Calculated properties

BiCo2BP2O10 [P21/m]; r2SCAN+U; enthalpy of formation: -2.16 eV atom⁻¹
monoclinic Li2ZnSnS4 [Pc, No. 7]; r2SCAN meta-GGA; enthalpy of formation: -1.05 eV atom⁻¹
brezinaite (Cr3S4); r2SCAN meta-GGA; enthalpy of formation: -1.02 eV atom⁻¹; vs lab value: formation enthalpy = -599.2 kJ/mol (brezinaite, 298.15 K)
rutile platinum dioxide; r2SCAN meta-GGA; enthalpy of formation: -0.59 eV atom⁻¹; vs lab value: PtO2 (phase not stated): formation enthalpy = -133.98 kJ/mol, or -0.46287 eV/atom (298 K)
MnSe3O9 [Cc]; r2SCAN+U; enthalpy of formation: -0.91 eV atom⁻¹
trigonal PtSeS [P3m1, No. 156]; r2SCAN+rVV10; enthalpy of formation: -0.43 eV atom⁻¹
monoclinic PbTaF7 [P2_1/m, No. 11]; r2SCAN meta-GGA; enthalpy of formation: -3.25 eV atom⁻¹
calcite (calcium carbonate); r2SCAN meta-GGA; enthalpy of formation: -2.43 eV atom⁻¹; vs lab value: formation enthalpy = -1207.6 kJ/mol (298 K)
rhombohedral sodium manganese trichloride [R-3, No. 148]; r2SCAN+U; enthalpy of formation: -1.82 eV atom⁻¹; vs lab value: formation enthalpy = -214.5 kcal/mol (298 K, solution calorimetry)
monoclinic Fe2F5·2H2O [C2/c, No. 15]; r2SCAN+U; enthalpy of formation: -1.91 eV atom⁻¹
hexagonal zirconium diselenide [P6_3mc, No. 186]; r2SCAN+rVV10; enthalpy of formation: -1.56 eV atom⁻¹
Sr2MnGe2O7 [P-421m]; r2SCAN+U; enthalpy of formation: -2.51 eV atom⁻¹
orthorhombic CuInSeS [I2_12_12_1, No. 24]; r2SCAN meta-GGA; enthalpy of formation: -0.59 eV atom⁻¹
tetragonal potassium μ-oxo-bis(pentachlororuthenate(IV)) [I4/mmm, No. 139]; r2SCAN+rVV10; enthalpy of formation: -1.61 eV atom⁻¹
monoclinic Sr6AlRu2O12 [C2/m, No. 12]; r2SCAN meta-GGA; enthalpy of formation: -2.62 eV atom⁻¹
2H-niobium diselenide; r2SCAN+rVV10; enthalpy of formation: -1.01 eV atom⁻¹
anti-K2NiF4-type Ca4P2O; r2SCAN meta-GGA; enthalpy of formation: -1.91 eV atom⁻¹
Sr2ErRuO6 double perovskite; r2SCAN meta-GGA; enthalpy of formation: -2.77 eV atom⁻¹
Ag2CuAsSe4 [I-4]; r2SCAN+rVV10; enthalpy of formation: -0.11 eV atom⁻¹
rhombohedral Zn2TeSe [R3m, No. 160]; r2SCAN+rVV10; enthalpy of formation: -0.65 eV atom⁻¹
orthorhombic zirconium(IV) sulfate [Pnma, No. 62]; r2SCAN meta-GGA; enthalpy of formation: -2.04 eV atom⁻¹; vs lab value: formation enthalpy = -2243.5 kJ/mol, or -2.1138 eV/atom (298.15 K)
cubic copper diselenide; r2SCAN meta-GGA; enthalpy of formation: -0.13 eV atom⁻¹; vs lab value: CuSe2 (Pnnm): formation enthalpy = -43.1 kJ/mol, or -0.1489 eV/atom (powder, 298.15 K, calorimetry)
ilmenite-type potassium metaantimonate; r2SCAN meta-GGA; enthalpy of formation: -1.78 eV atom⁻¹
trigonal AgCuF6 [P312, No. 149]; r2SCAN meta-GGA; enthalpy of formation: -1.40 eV atom⁻¹